{"formula": "Bi4Sb2Te9", "case": "neutral point defect Bi_Sb in a sheet, 30-atom supercell", "xc": "r2SCAN meta-GGA", "computed maximum bandgap in the neighbourhood of the Fermi energy [eV]": 1.059, "computed highest occupied to lowest unoccupied eigenvalue gap [eV]": 1.059}
{"formula": "ZrHf3Se8", "sg": "#10", "case": "point defect As_Se (site 2 of 4), on 1 of 16 sublattice sites", "xc": "r2SCAN+D3(BJ)", "computed maximum bandgap in the neighbourhood of the Fermi energy [eV]": 0.419, "computed highest occupied to lowest unoccupied eigenvalue gap [eV]": 0.000}
{"formula": "Al3As2Sb", "sg": "#156", "case": "point defect Be_Al (next to 4 As), 16.7% Be substitution", "xc": "DFT (PBE)", "remark": "doubtful", "computed maximum bandgap in the neighbourhood of the Fermi energy [eV]": 0.363}
{"formula": "NiAs-type MgTe", "sg": "P63/mmc", "case": "neutral Te interstitial, 48-atom cell", "xc": "B3LYP", "computed maximum bandgap in the neighbourhood of the Fermi energy [eV]": 2.470, "computed highest occupied to lowest unoccupied eigenvalue gap [eV]": 2.470, "lab value": "undoped MgTe (F-43m): band gap = 3.6 eV"}
{"formula": "AlInSb2", "sg": "#156", "case": "neutral point defect Al_In, 36-atom supercell", "xc": "DFT (PBE)", "computed maximum bandgap in the neighbourhood of the Fermi energy [eV]": 0.518, "computed highest occupied to lowest unoccupied eigenvalue gap [eV]": 0.518}
{"formula": "TiCdCl6", "case": "point defect Nb_Ti in a sheet, on 1 of 4 sublattice sites", "xc": "HSE06 hybrid DFT", "computed maximum bandgap in the neighbourhood of the Fermi energy [eV]": 2.311, "computed highest occupied to lowest unoccupied eigenvalue gap [eV]": 0.992, "net μ_spin per cell [μ_B]": 1, "highest spin moment of any atom [μ_B]": 0.743}
{"formula": "Si2GeN4", "sg": "P21/m", "xc": "HSE06@PBE", "computed maximum bandgap in the neighbourhood of the Fermi energy [eV]": 5.003, "computed highest occupied to lowest unoccupied eigenvalue gap [eV]": 5.003}
{"formula": "HgNa4P2", "sg": "#166", "case": "point defect C_P, on 1 of 8 sublattice sites", "xc": "AM05", "computed maximum bandgap in the neighbourhood of the Fermi energy [eV]": 0.603, "computed highest occupied to lowest unoccupied eigenvalue gap [eV]": 0.000}
{"formula": "monoclinic Ag2CO3", "case": "neutral point defect Vac_Ag, 36-atom supercell", "xc": "r2SCAN meta-GGA", "computed maximum bandgap in the neighbourhood of the Fermi energy [eV]": 1.116, "computed highest occupied to lowest unoccupied eigenvalue gap [eV]": 0.000, "lab value": "undoped Ag2CO3 (monoclinic, P21/m): band gap = 2.5 eV"}
{"formula": "Pb3Se2Te", "sg": "#12", "case": "point defect As_Se (site 2 of 2), 25% As substitution", "xc": "r2SCAN meta-GGA", "computed maximum bandgap in the neighbourhood of the Fermi energy [eV]": 0.451, "computed highest occupied to lowest unoccupied eigenvalue gap [eV]": 0.000}
{"formula": "ZrHfS3Se", "sg": "#156", "xc": "DFT-LDA", "computed maximum bandgap in the neighbourhood of the Fermi energy [eV]": 0.353, "computed highest occupied to lowest unoccupied eigenvalue gap [eV]": 0.353}
{"formula": "ZnMgO2", "sg": "#156", "case": "point defect Sn_Zn (site 2 of 3), on 1 of 9 sublattice sites", "xc": "HSE06@PBE", "computed maximum bandgap in the neighbourhood of the Fermi energy [eV]": 2.096, "computed highest occupied to lowest unoccupied eigenvalue gap [eV]": 2.096, "lab value": "Mg0.5Zn0.5O (alloy): band gap = 4.5 eV (film, metastable solid solution)"}
{"formula": "Al3InO6", "sg": "#146", "case": "point defect Ge_Al (site 1 of 3), on 1 of 12 sublattice sites", "xc": "r2SCAN+D3(BJ)-ATM", "computed maximum bandgap in the neighbourhood of the Fermi energy [eV]": 3.623, "computed highest occupied to lowest unoccupied eigenvalue gap [eV]": 0.000}
{"formula": "Mg2HfSiO6", "sg": "R3", "case": "Sb substituting for Hf, 1 in 4", "xc": "r2SCAN+D3(BJ)", "computed maximum bandgap in the neighbourhood of the Fermi energy [eV]": 2.533, "computed highest occupied to lowest unoccupied eigenvalue gap [eV]": 0.676}
{"formula": "zinc-blende ZnS", "sg": "F-43m", "case": "P substituting for S, 12.5% P", "xc": "PBE+D3", "computed maximum bandgap in the neighbourhood of the Fermi energy [eV]": 1.792, "computed highest occupied to lowest unoccupied eigenvalue gap [eV]": 0.000, "lab value": "undoped ZnS (β, zincblende, F-43m): band gap = 3.84 eV"}
{"formula": "ReNCl4", "sg": "#79", "case": "neutral point defect Vac_Re, 24-atom supercell", "xc": "DFT (PBEsol)", "remark": "doubtful", "computed maximum bandgap in the neighbourhood of the Fermi energy [eV]": 0.384}
{"formula": "ceria (CeO2)", "sg": "Fm-3m", "xc": "AM05", "computed maximum bandgap in the neighbourhood of the Fermi energy [eV]": 2.005, "computed highest occupied to lowest unoccupied eigenvalue gap [eV]": 2.005, "lab value": "band gap = 3.23 eV (fluorite, diffuse reflectance)"}
{"formula": "Al3Ga4Sb7", "sg": "#8", "case": "point defect As_Sb (site 1 of 7), on 1 of 21 sublattice sites", "xc": "r2SCAN meta-GGA", "computed maximum bandgap in the neighbourhood of the Fermi energy [eV]": 1.001, "computed highest occupied to lowest unoccupied eigenvalue gap [eV]": 1.001}
{"formula": "2H-WTe2", "case": "neutral point defect Vac_Te, (0001)-oriented, in-plane biaxial strain of -1.5%, supercell size 24 atoms", "xc": "HSE06@PBE", "computed maximum bandgap in the neighbourhood of the Fermi energy [eV]": 0.642, "computed highest occupied to lowest unoccupied eigenvalue gap [eV]": 0.642, "lab value": "WTe2 (6-layer polytype, Pmn21): band gap = 0.03 eV (film, doped, 2 layers, 10 K, ARPES)"}
{"formula": "Ge5SiN8", "sg": "I-4", "case": "neutral Cu interstitial, 28-atom cell", "xc": "r2SCAN meta-GGA", "computed maximum bandgap in the neighbourhood of the Fermi energy [eV]": 2.511, "computed highest occupied to lowest unoccupied eigenvalue gap [eV]": 0.000}
{"formula": "Zn2HgS3", "sg": "#186", "case": "neutral point defect Vac_Zn (site 2 of 2), 36-atom supercell", "xc": "DFT (PBE)", "remark": "doubtful: the moment doesn't fit the electron count, so bands are partly filled on this k-mesh", "computed maximum bandgap in the neighbourhood of the Fermi energy [eV]": 0.736, "computed highest occupied to lowest unoccupied eigenvalue gap [eV]": 0.000}
{"formula": "Ge2SiN4", "sg": "#122", "case": "neutral point defect Vac_N, 28-atom supercell", "xc": "r2SCAN meta-GGA", "computed maximum bandgap in the neighbourhood of the Fermi energy [eV]": 0.968, "computed highest occupied to lowest unoccupied eigenvalue gap [eV]": 0.354}
{"formula": "Ga2InN3", "sg": "#8", "case": "point defect Al_In (site 1 of 2), on 1 of 4 sublattice sites", "xc": "PW91", "computed maximum bandgap in the neighbourhood of the Fermi energy [eV]": 1.026, "computed highest occupied to lowest unoccupied eigenvalue gap [eV]": 1.026}
{"formula": "SnGeSi2O8", "sg": "#6", "case": "point defect F_O (site 4 of 8), 6.25% F substitution", "xc": "DFT (PBEsol)", "computed maximum bandgap in the neighbourhood of the Fermi energy [eV]": 1.817, "computed highest occupied to lowest unoccupied eigenvalue gap [eV]": 0.000}
{"formula": "Hf2LaKO6", "sg": "#121", "xc": "HSE06@PBE", "remark": "doubtful", "computed maximum bandgap in the neighbourhood of the Fermi energy [eV]": 6.012, "computed highest occupied to lowest unoccupied eigenvalue gap [eV]": 6.012}
{"formula": "La3CuGeSe7", "sg": "P63", "case": "P substituting for Se (site 1 of 3), 1 in 14", "xc": "SCAN", "computed maximum bandgap in the neighbourhood of the Fermi energy [eV]": 1.369, "computed highest occupied to lowest unoccupied eigenvalue gap [eV]": 0.000, "lab value": "undoped La3CuGeSe7 (hexagonal, P63): band gap = 2.0 eV (approximate value)"}
{"formula": "ScLuY2O6", "sg": "#156", "case": "point defect Mg_Y (site 2 of 2), on 1 of 8 sublattice sites", "xc": "DFT (PBE)", "computed maximum bandgap in the neighbourhood of the Fermi energy [eV]": 3.819, "computed highest occupied to lowest unoccupied eigenvalue gap [eV]": 0.000}
{"formula": "LiMgH3", "sg": "R3c", "case": "neutral Mg vacancy, 70-atom cell", "xc": "DFT (PBE)", "computed maximum bandgap in the neighbourhood of the Fermi energy [eV]": 3.744, "computed highest occupied to lowest unoccupied eigenvalue gap [eV]": 0.000}
{"formula": "monoclinic HfO2", "sg": "P21/c", "case": "N substituting for O (4-fold site), 6.25% N", "xc": "HSE06@PBE", "computed maximum bandgap in the neighbourhood of the Fermi energy [eV]": 3.395, "computed highest occupied to lowest unoccupied eigenvalue gap [eV]": 1.915, "net μ_spin per cell [μ_B]": 1, "highest spin moment of any atom [μ_B]": 0.231, "lab value": "undoped HfO2 (monoclinic, P21/c): band gap = 5.7 eV"}
{"formula": "Mo3WS8", "sg": "#44", "case": "point defect Bi_Mo (site 1 of 2), on 1 of 6 sublattice sites", "xc": "r2SCAN+D3(BJ)", "computed maximum bandgap in the neighbourhood of the Fermi energy [eV]": 0.211, "computed highest occupied to lowest unoccupied eigenvalue gap [eV]": 0.000}
{"formula": "GeSi4", "sg": "#8", "case": "point defect P_Si (site 1 of 8), on 1 of 24 sublattice sites", "xc": "GFN1-xTB (tight binding)", "computed maximum bandgap in the neighbourhood of the Fermi energy [eV]": 0.387, "computed highest occupied to lowest unoccupied eigenvalue gap [eV]": 0.000, "lab value": "Si0.8Ge0.2 (alloy, amorphous): optical gap = 1.62 eV (film, hydrogenated (a-Si1-xGex:H), glow discharge)"}
{"formula": "Sb2SSeI2", "sg": "#26", "case": "point defect Bi_Se, on 1 of 4 sublattice sites", "xc": "PBE+D3(BJ)", "computed maximum bandgap in the neighbourhood of the Fermi energy [eV]": 0.529, "computed highest occupied to lowest unoccupied eigenvalue gap [eV]": 0.000}